DFT (LDA) predicts that PbSnSi2O8 (space group Cmmm, no. 65) has a theoretical minimum direct energy gap of 1.173 eV.
HSE12 gives MnCuAs (space group P4/nmm, no. 129) ((001) in-plane biaxial strain of -1%) (remark: not the ground state; doubtful: it relaxed to a cell whose proportions differ from the given one's by over 8%) a cell volume per atom of 16.2 Å³/atom.
r2SCAN+D3(BJ) predicts that Hf2S3Se (space group Pm, no. 6) ((100) in-plane biaxial strain of -0.75%) has a ΔE vs. the undeformed cell of 1.386 meV/atom and a direction-averaged in-plane stress σip (positive for tension) of -1.296 GPa.
hybrid DFT (HSE06) gives Ni4Ag (space group R-3m) (on the lattice of Pd4Ag) a N(E) within ~0.2 eV of EF of 0.389 states/eV per atom, an electron spin polarization in an energy window around EF of -36.33 % and a largest single-site spin moment (m_max) of 1.171 Bohr magnetons.
DFT (PBEsol) predicts that HfV2C2 (space group R-3m) (remark: without LO-TO splitting) has a maximum zone-center phonon frequency (no LO-TO splitting) of 638 cm^-1.
DFT (r2SCAN) gives GaIr2Sr2Ge (space group P4mm, no. 99) a room-temperature resistivity of 40.2 micro-ohm cm.
DFT (PBEsol) gives Ti2Cu3Ga (space group R-3m) an incompressibility of 148 GPa.
HSE12s gives GeSi3C3Sn (space group Cm, no. 8) ((010) in-plane biaxial strain of -0.5%) a theoretical minimum direct energy gap of 0.630 eV.
DFT (r2SCAN) predicts that MgTlBiCl6 (space group P312) (+2.4% biaxial strain in the (11-20) plane, other dimensions held) has a min. optical phonon freq. at Γ (imag. as negative) of 31.34 cm^-1, an average ε∞ of 3.152 and a direction-averaged n(0) of 1.776.
DFT (r2SCAN) predicts that MgPb3O4 (space group P-43m) has a min. optical phonon freq. at Γ (imag. as negative) of -169.6 cm^-1.
EV93 predicts that ZnCrO4 (zinc chromate(VI)) (space group P2/c, no. 13) has a theoretical minimum direct energy gap of 0.814 eV.
hybrid DFT (HSE06) gives Sn2Cu2Ni (space group P-6m2, no. 187) (shear strain of +3.6% between the [1-100] and [0001] directions) a min. optical phonon freq. at Γ (imag. as negative) of 84.45 cm^-1.
SevenNet-l3i5+D3(BJ) (machine-learned potential) predicts that ScSbS2F2 (space group Pmn21, no. 31) has a min. optical phonon freq. at Γ (imag. as negative) of 37.28 cm^-1.
DFT (PBEsol) predicts that RuHf2N3 (space group I4/mmm, no. 139) has an incompressibility of 273 GPa.
HSE06+D3 predicts that Kr (krypton) (space group Pm-3n, no. 223) (3 GPa) has a cell volume per atom of 36.5 Å³/atom.
DFT (LDA) gives Ni5Ge (space group Cmmm, no. 65) a net spin moment of 0.00 μ_B/atom.
PET-OMAD-S (machine-learned potential) gives Zn3Ba3SbAs2H3 (space group R3, no. 146) an incompressibility of 47 GPa.
r2SCAN+D3(BJ) gives NbTiGe (space group Ima2, no. 46) a N(E) within ~0.2 eV of EF of 0.578 states/eV per atom.
hybrid DFT (HSE06) predicts that ReBa2H7 (space group Cm, no. 8) ((001) in-plane biaxial strain of -1.6%) has a theoretical minimum direct energy gap of 2.690 eV.
PBEsol+D3 predicts that Cs2SbO3F (space group I4mm) has a G_Hill of 24.54 GPa, a Young's modulus E in the Hill approximation of 64.48 GPa, an elastic tensor component C11 of 136.0 GPa, an elastic tensor component C12 of 46.44 GPa and an elastic tensor component C13 of 30.66 GPa.
DFT (r2SCAN) predicts that rock-salt magnesium selenide has a theoretical bandgap energy of 2.48 eV. Experiment gives MgSe (zinc blende, F-43m) a band gap of 4.05 eV (300 K).
rSCAN predicts that CsCdSb (space group P63/mmc) has a formation enthalpy of -0.49 eV atom⁻¹.
hybrid DFT (HSE06) gives ZrMoHfCN2 (space group Cmcm, no. 63) a N(E) within ~0.4 eV of EF of 0.451 states/eV per atom.
GFN1-xTB (tight binding) predicts that β-gallium sesquioxide (space group C2/m, no. 12) (5 GPa) has a cell volume per atom of 10.8 Å³/atom. Measurements on Ga2O3 (C2/m) at ambient pressure find a volume of 10.44 Å³/atom (273 K, diffraction).
hybrid DFT (HSE06) predicts that Zr2RuHg (space group P4/mmm) has a cell volume per atom of 19.3 Å³/atom.
DFT (PBEsol) gives CaCu4Sb2 (space group R-3m) a N(E) within ~0.2 eV of EF of 0.278 states/eV per atom.
rev-vdW-DF2 gives La4Ru4Si3Ge (space group I4mm) (at 0.5 GPa) a N(E) within ~0.4 eV of EF of 0.682 states/eV per atom.
PET-OMat-S+D3(BJ) (machine-learned potential) gives Al2In3As3Sb2 (space group R3m, no. 160) a G_Hill of 24.90 GPa, a Young's modulus E in the Hill approximation of 64.66 GPa, an elastic tensor component C11 of 90.06 GPa, an elastic tensor component C12 of 36.23 GPa, an elastic tensor component C13 of 31.57 GPa and an elastic tensor component C33 of 102.8 GPa.
MACE-MPA-0 (machine-learned potential) predicts that BiY6O12 (space group R-3, no. 148) (-4.5% (11-20) biaxial strain, out-of-plane dimension fixed) has a min. optical phonon freq. at Γ (imag. as negative) of 122.3 cm^-1.
PET-OMAD-S (machine-learned potential) gives Tl2TeS4 (space group I4/m, no. 87) an elastic tensor component C11 of 31.20 GPa, an elastic tensor component C12 of -8.12 GPa, an elastic tensor component C13 of -6.41 GPa, an elastic tensor component C33 of 34.30 GPa, an elastic tensor component C44 of -88.40 GPa and an ω_max(Γ) of the simulation cell of 317.2 cm^-1.
DFT (r2SCAN) gives Ba2O8IBr3 (space group C2, no. 5) a theoretical density of 4.569 g/cm3, an average nearest-neighbour interatomic distance of 1.906 Å, a lattice parameter a of 6.450 Å, a unit-cell parameter b of 13.82 Å, a length of lattice vector c of 6.271 Å and a conventional-cell β of 90.53 deg.
DFT (PBEsol) predicts that Mo3NbTaAg (space group Cmm2, no. 35) has an isotropic aggregate VP of 4.931 km s⁻¹, a vt (polycrystal) of 2.035 km s⁻¹ and a Debye temperature (elastic) of 270.9 K.